Computed values

## SnGeSb4Te8 [Cm], +2.4% biaxial strain in the (001) plane
PET-OMat-S+D3(BJ) (machine-learned potential) results
cell volume per atom: 33.4 Å^3/atom

## trigonal Al4Se3S [P3m1, No. 156]
PET-OMat-S+D3(BJ) (machine-learned potential) results
cell volume per atom: 23.8 Å^3/atom

## tetragonal Ca3LaGe8 [P-4m2, No. 115], +1% equibiaxial strain in (100)
DFT-PBE results
cell volume per atom: 24.4 Å^3/atom

## monoclinic GeSi2N4 [Cc, No. 9], uniaxial strain ε = -2% along [001]
GFN1-xTB (tight binding) results
cell volume per atom: 10.8 Å^3/atom

## Th2AsN2 [I4/mmm], at 2 GPa
DFT (r2SCAN) results
cell volume per atom: 20.5 Å^3/atom

## YIn4N5 [I4/m], -0.75% biaxial strain in the (001) plane
PET-MAD-S 1.6 (machine-learned potential) results
cell volume per atom: 12.9 Å^3/atom

## Cs2HfCl6 [Fm-3m]
MACE-MPA-0 (machine-learned potential) results
cell volume per atom: 34.9 Å^3/atom

## cubic PtGe [F-43m, No. 216]
CHGNet 0.3.0 (machine-learned potential) results
cell volume per atom: 22.5 Å^3/atom
experimental value: PtGe (Pnma): volume = 16.08 Å³/atom (diffraction)

## cubic Fe7Co [Im-3m, No. 229]
EAM (force field) results
cell volume per atom: 11.6 Å^3/atom

## monoclinic IrPtSi2 [P2_1/m, No. 11], +1% equibiaxial strain in (010)
DFT (LDA) results
cell volume per atom: 14.5 Å^3/atom

## tetragonal AuSn2 [I4/mmm, No. 139]
DFT-PBEsol results
cell volume per atom: 22.9 Å^3/atom
experimental value: AuSn2 (Pbca): volume = 23.88 Å³/atom (diffraction)

## cubic Sc3SnC [Pm-3m, No. 221]
DFT (r2SCAN) results
cell volume per atom: 18.5 Å^3/atom